Simulation summary

| compound | symmetry | case | lab value | method | remark | result |
|---|---|---|---|---|---|---|
| RbF | F-43m | - | RbF (Fm-3m): volume = 22.43 Å³/atom (diffraction) | DFT (LDA) | - | cell volume per atom 26 Å³ per atom |
| tetragonal ordered HgS0.5Se0.5 | P-4m2 | constrained to the Cd2SSe lattice | - | rev-vdW-DF2 | without LO-TO splitting | highest Γ-point phonon frequency 230 1/cm |
| tetragonal KNaTa2S6 | P4/mmm | pressure: 4 GPa | - | DFT (PBEsol) | doubtful | density of electronic states g(E) within roughly 0.2 eV on either side of the Fermi level 0.295 states/eV per atom |
| Co2Ni3CuAl6 | Cm | -4.5% uniaxial strain along [001] | - | EAM (force field) | - | cell volume per atom 13 Å³ per atom |
| triclinic Sr2Mn2VF12 | P-1 | - | - | PBE+U | - | net magnetic moment μ 0.6 μB/atom |
| fluorite magnesium fluoride | - | under uniaxial strain of -2% in the [110] direction | unstrained MgF2 (P42/mnm): band gap = 12.4 eV (reflectance) | DFT (PBE) | - | calculated smallest direct gap 6.783 eV |
| monoclinic Co3Ni5Si8 | Pm | - | - | DFT (PBE) | - | density of electronic states g(E) within roughly 0.4 eV on either side of the Fermi level 0.337 states/eV per atom |
| monoclinic HfZr2TiO8 | Pm | under uniaxial strain of +3.6% in the [100] direction | - | GLLB-SC | - | harmonic average of the effective mass of holes over crystal directions 3.513 m_0 |
| BaCdFeH6 | F-43m | on the lattice of BaSrFeH6 | - | hybrid DFT (HSE06) | - | calculated smallest direct gap 2.559 eV |
| monoclinic Hf5Zr2C7 | C2/m | -3% (100) biaxial strain | - | DFT (PBEsol) | - | lattice parameter a 11.03 Å; lattice parameter b 3.171 Å; c-axis length 9.514 Å; density 11.62 g/cm³; mean nearest-neighbour (NN) spacing 2.252 Å; shortest Zr–X distance (X in the first shell) 2.266 Å |
| trigonal Nb2VMn8Al | P3m1 | - | - | DFT (PBE) | - | net magnetic moment μ 0.1 μB/atom |
| theta-alumina | C2/m | -0.8% (001) biaxial strain | - | DFT (PBE) | - | harmonic average of the effective mass of holes over crystal directions 4.232 m_0; strain energy Es 1.495 meV/atom; mean biaxial stress (tension positive) -3.111 GPa |
| 2H-YCuO2 | P63/mmc | at 9 GPa | YCuO2 (phase not stated) at ambient pressure: optical gap = 3.5 eV | hybrid DFT (HSE06) | - | calculated E_gap 4.1 eV |
| Al2InGa3As6 | P31m | - | - | DFT (r2SCAN) | - | cell volume per atom 24 Å³ per atom |
| hexagonal WSeTe | P-6m2 | +0.5% (0001) biaxial strain | - | HSE06@PBE | - | calculated E_gap 1.0 eV |
| cubic Ba2YPaO6 | Fm-3m | - | - | DFT (r2SCAN) | - | cell volume per atom 17 Å³ per atom |